Q: What does PET-OMat-S (machine-learned potential) give for BaSrPI (R3m)?
A: The volume is 38.2 Å³/atom.

Q: What does BEEF-vdW give for Ga$_{3}$C (R$\bar{3}$m)?
A: The volume is 15.3 Å³/atom.

Q: What does rVV10 give for NbSn$_{2}$PtSe$_{8}$ (P2/m)?
A: The lowest optical phonon at the zone centre (negative if imaginary) is -77.89 cm⁻¹.

Task: estimate the r²SCAN-L result for Ti6Ga2C (P4/mmm).
Answer: volume 15.1 Å³/atom

Task: estimate the optB86b-vdW result for BaLa$_{2}$Se$_{3}$ (P$\bar{3}$m1).
Answer: density of states within about 0.2 eV of the Fermi level 0.483 states/eV per atom

Q: What does r2SCAN give for Li$_{2}$AgAl$_{3}$Te$_{6}$ (P31m)?
A: The mean electron effective mass is 0.32 m_e.

Q: What does r2SCAN give for In4Al3As2Sb5 (R3m) (+2% uniaxial strain along [0001])?
A: The mean transverse strain is -0.431 %.

Task: estimate the r2SCAN result for CuInSiS$_{4}$ (I$\bar{4}$) (+1% (001) biaxial strain).
Answer: strain normal to the (001) plane -1.247 %

Q: What does optPBE-vdW give for VNO$_{2}$F$_{6}$ (Cmmm) (pressurized to 4 GPa)?
A: The calculated band gap is 2.98 eV.

Q: What does rVV10 give for Ca$_{2}$IrNi (R3m)?
A: The net magnetic moment is 0.04 μB/atom.

Q: What does PBEsol give for full-Heusler HfPd$_{2}$In?
A: The density of states within about 0.2 eV of the Fermi level is 0.580 states/eV per atom, the mean Fermi velocity is 4.606 10⁵ m/s, the shear modulus (Hill average) is 40.57 GPa, the Young's modulus (Hill average) is 112.5 GPa, the elastic constant C11 is 186.0 GPa and the elastic constant C12 is 154.8 GPa.

Task: estimate the r2SCAN result for Sc$_{5}$C$_{3}$N (P6$_{3}$mc) (sheared by +3% between the [0001] and [1$\bar{1}$00] axes).
Answer: mean distance to the nearest neighbour 2.137 Å, shortest distance from Sc to its first shell of neighbours 2.061 Å and longest distance from Sc to its first shell of neighbours 2.318 Å

Task: estimate the vdW-DF3-opt1 result for RhPdAs (F$\bar{4}$3m) (using the RhNiAs cell parameters).
Answer: calculated band gap 0.00 eV

Task: estimate the PET-OMAD-S (machine-learned potential) result for LuIn$_{2}$Te$_{2}$S$_{2}$ (Cm).
Answer: lowest optical phonon at the zone centre (negative if imaginary) 16.38 cm⁻¹

Q: What does r2SCAN give for hcp Hf (P63/mmc)?
A: The resistivity times mean free path, ρλ (in the basal plane) is 15.14 10⁻¹⁶ Ω m² and the resistivity times mean free path, ρλ (along c) is 12.36 10⁻¹⁶ Ω m².

Q: What does BLYP give for Sc$_{3}$VO$_{6}$ (R3) (remark: doubtful: it includes the strain energy of another functional's geometry)?
A: The formation energy is -3.42 eV/atom.

Task: estimate the HSE06 result for RbAgInF6 (C2).
Answer: calculated band gap 0.00 eV

Q: What does r2SCAN give for AgHg$_{2}$InSeS$_{3}$ (Cm)?
A: The formation energy is -0.38 eV/atom.

Q: What does r²SCAN+D3(BJ) give for Al$_{2}$HfN$_{2}$ (C2/m)?
A: The volume is 11.2 Å³/atom.

Task: estimate the MS0 result for Cu2InGaS4 (I-4).
Answer: formation energy -0.54 eV/atom

Q: What does PET-OMat-S (machine-learned potential) give for La2Mn2O3Te2 (I4/mmm) (on the lattice of La2Mn2O3Se2) (remark: without LO-TO splitting)?
A: The highest zone-center phonon frequency is 460 cm-1.

Q: What does HISS give for CaScCu$_{2}$Pb$_{2}$ (P$\bar{3}$m1)?
A: The density of states within about 0.2 eV of the Fermi level is 0.336 states/eV per atom.

Q: What does HSE06 give for Mo$_{2}$N (Pmmn)?
A: The formation energy is -0.28 eV/atom.
In experiments on Mo2N (phase not stated), the formation enthalpy is -19.5 kcal/mol (298.15 K, combustion calorimetry).

Q: What does rVV10 give for ordered In$_{0.5}$Al$_{0.5}$S (Cm)?
A: The transverse speed of sound in a polycrystal is 2.039 km/s and the elastic Debye temperature is 230.6 K.

Task: estimate the SevenNet-l3i5 (machine-learned potential) result for V$_{5}$Pd (Cmmm) (remark: without LO-TO splitting).
Answer: highest zone-center phonon frequency 268 cm-1

Q: What does PBEsol give for AgCu$_{5}$ (P$\bar{6}$2m)?
A: The elastic constant C33 is 263.1 GPa, the elastic constant C44 is 45.25 GPa, the Drude plasma energy (mean over directions) is 8.303 eV, the Drude plasma energy (in the basal plane) is 8.309 eV, the Drude plasma energy (along c) is 8.293 eV and the resistivity times mean free path, ρλ (mean over directions) is 7.299 10⁻¹⁶ Ω m².

Task: estimate the r2SCAN result for Zr$_{2}$Ti$_{4}$CuAgN$_{2}$ (I4/mmm).
Answer: formation energy -0.85 eV/atom

Task: estimate the HSE06 result for NbIr (P4/mmm) (+1.6% (110) biaxial strain).
Answer: volume 15.8 Å³/atom
Measurements on unstrained NbIr (P4/mmm) find a volume of 15.67 Å³/atom (diffraction).

Q: What does HSE06 give for BaY$_{2}$Ag$_{3}$ (P4/mmm) (remark: without LO-TO splitting)?
A: The highest zone-center phonon frequency is 133 cm-1.

Task: estimate the PBEsol result for Sn$_{2}$Ge$_{2}$RuP$_{4}$ (P1).
Answer: hole mass (harmonic mean over directions) 1.288 m_e, shear modulus (Hill average) 61.31 GPa, Young's modulus (Hill average) 152.5 GPa, highest zone-centre vibration of the computed cell 384.5 cm⁻¹, energy of mixing from Ge4RuP4 and Sn4RuP4 in the P1 structure 33.39 meV/atom and Poisson's ratio (Hill average) 0.244

Task: estimate the optPBE-vdW result for SrLaAg2P2 (P-3m1).
Answer: density of states within about 0.2 eV of the Fermi level 0.391 states/eV per atom

Task: estimate the BEEF-vdW result for YZnGa$_{5}$ (P4/mmm).
Answer: volume 20.0 Å³/atom